Computed values

Ge7S2Se2Te3 in C2/m / PET-OMAD-S (machine-learned potential) / lowest optical phonon at the zone centre (negative if imaginary) -93.86 cm⁻¹
Sn3TiO8 in C222, #21 / PET-OMAD-S (machine-learned potential) / shear modulus (Hill average) 42.49 GPa / Young's modulus (Hill average) 117.0 GPa / highest zone-centre vibration of the computed cell 751.3 cm⁻¹ / energy of mixing from TiO2 and SnO2 in the I41/amd structure 27.37 meV/atom / Poisson's ratio (Hill average) 0.377 / longitudinal speed of sound in a polycrystal 6.216 km/s
Cd2MgS3 in P-3m1, #164 / LDA+U / lowest optical phonon at the zone centre (negative if imaginary) 81.93 cm⁻¹ / mean electronic relative permittivity 8.072 / long-wavelength refractive index (mean over directions) 2.841 / birefringence (extraordinary less ordinary index) -0.031
In2AlCo3Ir3Sc3 in Imm2, #44 / r²SCAN / mean distance from In to its 8 nearest neighbours 2.742 Å
AlGeS2 in R-3m, #166 / HSE (remark: doubtful: it includes the strain energy of another functional's geometry) / formation energy -0.6 eV per atom
In5N3P2 in R-3m, #166 / HISS / calculated band gap 0.0 eV
HgZnSe2 in Cm / GGA-PBEsol / lowest optical phonon at the zone centre (negative if imaginary) 21.94 cm⁻¹
magnesium selenate in I-4, #82, under biaxial strain of +1.5% in the (001) plane, other dimensions fixed / HSE / calculated smallest direct gap 6.251 eV
Al4ScSb5 in I-4, #82 / r²SCAN / volume 31 Å³ per atom
BaZnAl3 in I-4m2 / GGA-PBEsol / density of states within about 0.2 eV of the Fermi level 0.344 states/eV per atom / shear modulus (Hill average) 34.25 GPa / Young's modulus (Hill average) 85.11 GPa / elastic constant C11 96.67 GPa / elastic constant C12 17.90 GPa / elastic constant C13 44.66 GPa
silicon dioxide in P6322, #182, strained +2.25% in shear between [11-20] and [1-100] / WC / calculated smallest direct gap 5.883 eV; vs experimental value: unstrained SiO2 (P42/mnm): optical gap = 8.75 eV (single crystal, 290 K, optical absorption threshold)
NiCoZrSi2 in I-4m2, #119, [001] axis strained uniaxially by -2% / PET-OMat-S (machine-learned potential) (remark: without LO-TO splitting) / highest zone-center phonon 487 cm⁻¹
Pd3Nb2 in Immm, #71 / r²SCAN+SOC / formation energy -0.4 eV per atom
C2GeSi7 in R3m, #160 / HSE / calculated band gap 0.0 eV
Pd2Se2IBr3 in Pm, #6 / r²SCAN+rVV10 / mean distance from the Se site to its first shell of neighbours 2.584 Å
CoPt3 in Pm-3m / SevenNet-0 (machine-learned potential) / lowest optical phonon at the zone centre (negative if imaginary) 68.68 cm⁻¹
WV2 in I4/mmm, #139, lattice parameters set to Ta2W values / r²SCAN / calculated band gap 0.0 eV
wurtzite GaN in P63mc, +1% biaxial strain in the (11-20) plane / HSE / calculated band gap 3.0 eV; vs experimental value: unstrained GaN (wurtzite, P63mc): band gap = 3.42 eV (300 K)
cadmium orthogermanate in C2/m, #12 / DFT-LDA / hole mass (harmonic mean over directions) 1.563 m_e
Ga3Ti4Y4Ge in I4mm, #107 / r²SCAN (remark: doubtful) / lowest optical phonon at the zone centre (negative if imaginary) 89.71 cm⁻¹
titanium monofluoride in R-3m, #166, under biaxial strain of +2% in the (0001) plane, other dimensions fixed / rVV10 / lowest optical phonon at the zone centre (negative if imaginary) 143.9 cm⁻¹
Cu3Ag in Cmmm / r²SCAN+SOC / volume 13 Å³ per atom
GaCuIr2 in Fm-3m, #225 / MS0 / volume 13 Å³ per atom
SnInTe3 in P-31m, #162 / optPBE-vdW (remark: without LO-TO splitting) / highest zone-center phonon 189 cm⁻¹